Task: estimate the r²SCAN result for a freestanding sheet of SbScSe₂Te (remark: doubtful).
Answer: ionisation energy 4.94 eV

Task: estimate the rigid-ion Morse (force field) result for SnGeO4 in Cmmm (at 5 GPa).
Answer: mean atomic volume 10.4 Å³ per atom

Experimentally, Co (Fm-3m) has a volume of 11.17 Å³/atom (diffraction).
Q: What does GGA-PBE give for beta-Co?
A: The mean atomic volume is 10.9 Å³ per atom.

Q: What does r²SCAN give for La₂O₆W in P2₁2₁2₁ (+2% uniaxial strain along [010])?
A: The total energy per atom referenced to zero strain is 2.133 meV atom⁻¹ and the uniaxial stress (tension positive) is 2.559 GPa.

In experiments on HfSi (Pnma), the volume is 16.97 Å³/atom (diffraction).
Task: estimate the PET-OMat-S (machine-learned potential) result for HfSi in Cmcm.
Answer: mean atomic volume 17.8 Å³ per atom

In experiments on unstrained BaO3Zr (cubic perovskite, Pm-3m), the density is 6.24 g/cm³.
Task: estimate the LDA result for cubic BaO₃Zr in Pm3̄m (-1.5% biaxial strain in the (001) plane).
Answer: mass density 6.519 g/cm3, mean nearest-neighbour distance 2.229 Å, distance from zirconium to the closest atom in its first coordination shell 2.049 Å, longest Zr bond length in the first coordination shell 2.097 Å and strain component in the direction normal to (001) 0.790 %

In experiments on unstrained BaO3Ti (tetragonal, P4mm), the band gap is 3.3 eV.
Task: estimate the PBEsol0 result for rhombohedral BaO₃Ti (+3% biaxial strain in the (0001) plane).
Answer: calculated energy band gap 4.69 eV

Q: What does GW (G₀W₀@LDA) give for rhombohedral KNbO₃ in R3m?
A: The calculated direct gap Eg,dir is 4.744 eV.

Task: estimate the GGA-PBEsol result for In₂S₄Zn in I4̄ (remark: without LO-TO splitting).
Answer: maximum zone-center phonon frequency (no LO-TO splitting) 326 cm^-1

As measured, Li2O (Fm-3m) at ambient pressure has a = 4.61 Å (300 K, neutron diffraction) and a density of 2010 kg/m³ (298 K, theoretical density).
Task: estimate the r²SCAN result for antifluorite Li₂O (at 4 GPa).
Answer: a-axis lattice constant 4.513 Å, mass density 2.159 g/cm3, mean nearest-neighbour distance 1.954 Å, distance from lithium to the closest atom in its first coordination shell 1.954 Å, longest Li bond length in the first coordination shell 1.954 Å and relative change in volume ΔV/V0 -3.859 %

Q: What does LDA give for 1T-Se₂Ti (-0.8% biaxial strain in the (0001) plane)?
A: The lowest zone-centre optic mode frequency (negative when imaginary) is 143.2 cm^-1.

Q: What does r²SCAN give for Cu₂GaO₄Sc in P3̄m1?
A: The bulk modulus B0 is 159 GPa.

Task: estimate the GGA-PBE result for CSTiZn in R3m (remark: without LO-TO splitting).
Answer: maximum zone-center phonon frequency (no LO-TO splitting) 801 cm^-1

Task: estimate the GGA-PBEsol result for MgO₂Zn in R3m (+0.8% biaxial strain in the (0001) plane) (remark: without LO-TO splitting).
Answer: maximum zone-center phonon frequency (no LO-TO splitting) 604 cm^-1

In experiments on BiK3 (P63/mmc), the volume is 45.17 Å³/atom (diffraction).
Q: What does GGA-PBEsol give for cubic BiK₃?
A: The mean atomic volume is 38.9 Å³ per atom.

Q: What does GGA-PBEsol give for MgZn2O3 in P3m1?
A: The mean atomic volume is 11.9 Å³ per atom.